First-principles data

PBEsol+SOC run on Sc3Co (space group P63/mmc, #194) finished: N(E) within ~0.2 eV of E_F = 1.474 states/eV per atom
r2SCAN meta-GGA run on In4Al2AsP5 (space group P3m1, #156) (remark: without LO-TO splitting) finished: top zone-centre optical mode = 453 cm⁻¹
MN15-L run on WPd3 (space group I4/mmm, #139), at 5 GPa finished: N(E) within ~0.2 eV of E_F = 0.627 states/eV per atom, ⟨v_F⟩ = 4.202 10⁵ m/s
PET-OMat-S (machine-learned potential) run on rhombohedral KNbO3 (space group R3m, #160), -0.75% uniaxial strain along [1-100] finished: V/N = 13.7 Å3/atom; vs lab value: unstrained KNbO3 (P4mm): volume = 12.98 Å³/atom (diffraction)
r2SCAN meta-GGA run on Pb5SSe3Te (space group I4mm) finished: CBM effective mass = 0.44 m_e
MACE-MPA-0 (machine-learned potential) run on AuZn5 (space group P-62m, #189), -1% biaxial strain in the (0001) plane finished: strain energy per atom = 0.653 meV/atom, avg. in-plane stress (+ = tension) = -0.692 GPa
DFT (PBEsol) run on Hf2AlC (space group R-3m, #166) finished: calculated electronic band gap = 0.00 eV
r2SCAN meta-GGA run on stannite Cu2HgSnS4, -1% uniaxial strain along [110] finished: V/N = 21.3 Å3/atom